KAuO2 (space group Cmcm), +1.5% biaxial strain in the (001) plane
functional: PBEsol
computed smallest direct gap: 1.993 eV

AlKSbH (space group R3m)
functional: B1WC
computed smallest direct gap: 2.785 eV

monoclinic HfO2 (space group P21/c), +1.5% shear strain between [100] and [010]
functional: r2SCAN
computed smallest direct gap: 4.665 eV
experiment: unstrained HfO2 (monoclinic, P21/c): smallest direct gap = 5.61 eV (powder, 300 K, diffuse reflectance)

Ga3Sc5N8 (space group P4mm), on the lattice of Sc5Al3N8
functional: DD-RSH-CAM
computed smallest direct gap: 1.640 eV

BaSeSO6 (space group R3), +0.8% biaxial strain in the (0001) plane
functional: HSE12s
computed smallest direct gap: 5.804 eV

NaAsSe2 (space group R3m)
functional: PBE0
computed smallest direct gap: 2.453 eV
experiment: NaAsSe2 (Pc): band gap = 1.75 eV (powder, optical absorption edge)

Ca4SbCl5 (space group Immm)
functional: r2SCANh
computed smallest direct gap: 2.119 eV

AlWO4 (space group C2/m), +3% shear strain between [100] and [010]
functional: r2SCAN
computed smallest direct gap: 1.450 eV

AlGaN2 (space group R-3m), +2.4% uniaxial strain along [11-20]
functional: HSE03
computed smallest direct gap: 3.684 eV

Al4ScP3Se3 (space group Pmm2)
functional: AM05
computed smallest direct gap: 0.566 eV

Te2Se (space group R3m), at 1.5 GPa
functional: HSE06+D3(BJ)
computed smallest direct gap: 0.875 eV

GaB2N2P (space group I-4m2), +2.4% biaxial strain in the (001) plane
functional: HSE06@PBE
computed smallest direct gap: 1.956 eV

TaNaOCl4 (space group C2), -2.4% biaxial strain in the (100) plane
functional: DD-RSH-CAM
computed smallest direct gap: 5.204 eV

In2O3 (space group R3m)
functional: LDA
computed smallest direct gap: 0.950 eV
experiment: In2O3 (cubic bixbyite, Ia-3): band gap = 2.7 eV (single crystal, photoemission)

chalcopyrite GaAgTe2, +3% biaxial strain in the (110) plane
functional: HSE06
computed smallest direct gap: 1.046 eV
energy relative to the unstrained cell: 13.25 meV/atom
mean in-plane stress, positive in tension: 2.234 GPa
experiment: unstrained GaAgTe2 (chalcopyrite, I-42d): band gap = 1.32 eV (300 K)

MgCaSrSe3 (space group C2/c)
functional: r2SCAN+SOC
computed smallest direct gap: 2.879 eV

B2S3 (space group Cmc21), +0.5% uniaxial strain along [100]
functional: MGGAC
computed smallest direct gap: 2.974 eV

SnGe4O9 (space group C2)
functional: HSE06
computed smallest direct gap: 4.790 eV
hole mass (harmonic mean over directions): 2.833 m_e

AgCuLa2Ca2P4 (space group Cm)
functional: r2SCAN+rVV10
computed smallest direct gap: 0.456 eV

α-ZnP2 (space group P43212), +3% shear strain between [001] and [100]
functional: MS0
computed smallest direct gap: 2.155 eV
experiment: unstrained ZnP2 (P41212): smallest direct gap = 2.46 eV (optical spectra)

ZrSi2Ge3 (space group P3m1)
functional: HSE06
computed smallest direct gap: 0.305 eV

Si4GeSn3 (space group Cm), -3% uniaxial strain along [100], other dimensions held
functional: HSE06
remark: doubtful: the step to a band edge, which was taken from another method's bands, may not hold here
computed smallest direct gap: 0.320 eV

Hf2PtS6 (space group P-3m1), +2% uniaxial strain along [11-20], other dimensions held
functional: r2SCAN50+SOC
computed smallest direct gap: 4.532 eV

Cu3AsS4 (space group Pmn21), +1% biaxial strain in the (100) plane, other dimensions held
functional: HSE06
remark: doubtful: the result may owe much to the strain of another method's geometry
computed smallest direct gap: 0.915 eV
experiment: unstrained Cu3AsS4 (Pmn21): smallest direct gap = 1.44 eV (optical and photocurrent spectra)

CdI2-type HfS2, -4.5% uniaxial strain along [11-20], other dimensions held
functional: GW (G₀W₀@LDA)
computed smallest direct gap: 2.452 eV

Cu2SiS2Te (space group Imm2)
functional: HSEsol
computed smallest direct gap: 1.876 eV

AlCdSiN3 (space group P21), -3% biaxial strain in the (100) plane
functional: HSE06
computed smallest direct gap: 4.287 eV
energy relative to the unstrained cell: 24.74 meV/atom
mean in-plane stress, positive in tension: -11.74 GPa

HfNa2Cl2Br4 (space group C2/m), on the lattice of In2HfCl2Br4
functional: DD-r2SCANH
computed smallest direct gap: 6.072 eV

ZnAs2 (space group Pna21), on the lattice of ZnP2
functional: HSEsol+SOC
computed smallest direct gap: 2.157 eV
experiment: unstrained ZnAs2 (monoclinic, P21/c): band gap = 1.05 eV (exciton optical spectroscopy)

ZrOHI (space group R-3m), at 8 GPa
functional: LDA (VWN)
computed smallest direct gap: 2.316 eV

Sr2AsBr (space group R-3m)
functional: PBE0
computed smallest direct gap: 2.711 eV

NaCl-type MgSe, -3% biaxial strain in the (001) plane
functional: SCAN0
computed smallest direct gap: 4.914 eV
experiment: unstrained MgSe (zinc blende, F-43m): band gap = 4.05 eV (300 K)